Simulation summary

Q: What does LDA give for CuAu-ordered copper indium sulfide in P-4m2, #115 ((001) in-plane biaxial strain of +0.5%)?
A: The lowest optical phonon at the zone centre (negative if imaginary) is 68.29 cm⁻¹.

Q: What does HSE06 give for Lu2O2HF in R3m, #160?
A: The highest zone-centre vibration of the computed cell is 1048 cm⁻¹ and the energy of mixing from LuOH and LuOF in the R-3m structure is 13.54 meV/atom.

Q: What does PBEsol give for BaSnPbO3 in Cc?
A: The static permittivity is 14.0.

Task: estimate the WC result for Ca3Y2LuRh6 in Cmmm, #65 (remark: doubtful: it includes the strain energy of another functional's geometry).
Answer: energy of mixing from CaYRh2 and CaLuRh2 in the P4/mmm structure 1.195 meV/atom

Task: estimate the LDA result for α-iron disilicide (under uniaxial strain of -2% in the [001] direction) (remark: without LO-TO splitting).
Answer: top optical phonon 598 cm⁻¹

Q: What does r2SCAN give for TaNbV3 in Cm (at 6 GPa)?
A: The longest distance from Nb to its first shell of neighbours is 3.213 Å and the change in volume is -3.004 %.

Task: estimate the HSE06 result for CsRbAuCl in F-43m, #216.
Answer: density 5.004 g/cm³, mean distance to the nearest neighbour 3.649 Å, lattice constant a 8.427 Å and mean distance from the Cl site to its 8 nearest neighbours 3.649 Å

Task: estimate the LDA result for NaGeAs in R3m, #160.
Answer: elastic constant C33 56.73 GPa, elastic constant C44 15.71 GPa, Poisson's ratio (Hill average) 0.247, longitudinal speed of sound in a polycrystal 4.167 km/s, transverse speed of sound in a polycrystal 2.415 km/s and elastic Debye temperature 281.6 K

Task: estimate the MACE-MPA-0+D3(BJ) (machine-learned potential) result for InScGe2O7 in C2, #5.
Answer: lowest optical phonon at the zone centre (negative if imaginary) 28.02 cm⁻¹

Task: estimate the r2SCAN result for SnGe7 in I-42m, #121.
Answer: volume 24.3 Å³ per atom

Task: estimate the r²SCAN+rVV10 result for BaCuSn3 in I4mm, #107.
Answer: density of states within about 0.2 eV of the Fermi level 0.237 states/eV per atom

Task: estimate the LDA result for SnCdSeTe in P4mm, #99.
Answer: volume 26.1 Å³ per atom

Q: What does PBEsol give for CrAgSe4 in P2/m, #10?
A: The bulk modulus is 43 GPa.

Q: What does HSE06 give for CsAcS2 in P63/mmc, #194?
A: The theoretical smallest direct gap is 3.768 eV.

Q: What does LDA give for Cs2Sn2Br4ClI in Amm2, #38?
A: The energy of formation is -1.49 eV per atom.

Task: estimate the MACE-MPA-0 (machine-learned potential) result for Sc2Si3Ge in R-3m, #166 (remark: doubtful: the cell is unstable against strain in DFT).
Answer: shear modulus (Hill average) 26.49 GPa, Young's modulus (Hill average) 71.30 GPa, elastic constant C11 136.5 GPa, elastic constant C12 68.91 GPa, elastic constant C13 62.46 GPa and elastic constant C33 75.38 GPa

Q: What does SOGGA give for Ba2STe in R3m, #160?
A: The energy relative to the R-3m structure is 49.40 meV/atom.

Task: estimate the r2SCAN result for HfGeO4 in I-4m2.
Answer: mean electron mass 0.51 electron masses

Task: estimate the r2SCAN result for Mo3Pt in P2/m, #10.
Answer: mean distance from the Pt site to its 14 nearest neighbours 2.924 Å

Q: What does rigid-ion Morse (force field) give for Ruddlesden–Popper Sr4Ti3O10 ((110) in-plane biaxial strain of -0.8%)?
A: The volume is 12.7 Å³ per atom.

Task: estimate the PBEsol result for Ti3VIn2 in P4/mmm, #123 (10 GPa).
Answer: density of states within about 0.2 eV of the Fermi level 0.678 states/eV per atom

Q: What does r²SCAN+D3(BJ) give for FrBe2BO3F2 in R32, #155?
A: The static permittivity is 5.0.

Task: estimate the TPSS result for fluorite-type PtAl2 in Fm-3m (-1.2% uniaxial strain along [111]).
Answer: volume 17.3 Å³ per atom
In experiments on unstrained PtAl2 (Fm-3m), the volume is 17.20 Å³/atom (diffraction).

Task: estimate the PET-OMAD-S (machine-learned potential) result for NbZn2Al in P4/mmm, #123.
Answer: energy of formation -0.29 eV per atom

Task: estimate the PBEsol result for silver indium sulfide in P3m1, #156 (with the lattice vectors of AgInSe2) (remark: doubtful: a control may not isolate what it is meant to, or may not be quite as described).
Answer: density of states within about 0.2 eV of the Fermi level 0.212 states/eV per atom

Q: What does r2SCAN give for CsKTl2O2 in Cm, #8?
A: The theoretical band gap is 1.67 eV.

Task: estimate the HISS result for LaPtAsO6 in P312, #149.
Answer: lowest optical phonon at the zone centre (negative if imaginary) 122.5 cm⁻¹

Task: estimate the HSE06 result for MgSc3Ru2 in P4/mmm, #123.
Answer: density of states within about 0.2 eV of the Fermi level 0.515 states/eV per atom

Q: What does AM05 give for ReMo2Mn in F-43m (remark: not the ground state)?
A: The density of states within about 0.2 eV of the Fermi level is 1.091 states/eV per atom, the mean Fermi velocity is 2.376 10⁵ m/s, the spin polarisation near the Fermi level is 53.55 % and the largest spin moment on one atom is 2.182 μB.

Task: estimate the HSE06 result for MoCu3 in Pm-3m, #221 (remark: not the ground state).
Answer: density of states within about 0.2 eV of the Fermi level 0.496 states/eV per atom, spin polarisation near the Fermi level -85.47 % and largest spin moment on one atom 2.205 μB

Q: What does MACE-MPA-0 (machine-learned potential) give for Zn5S4Te in P3m1, #156?
A: The lowest optical phonon at the zone centre (negative if imaginary) is 21.29 cm⁻¹.

Task: estimate the TASK result for SrPbSeO6 in P312, #149.
Answer: hole mass (harmonic mean over directions) 5.062 m_e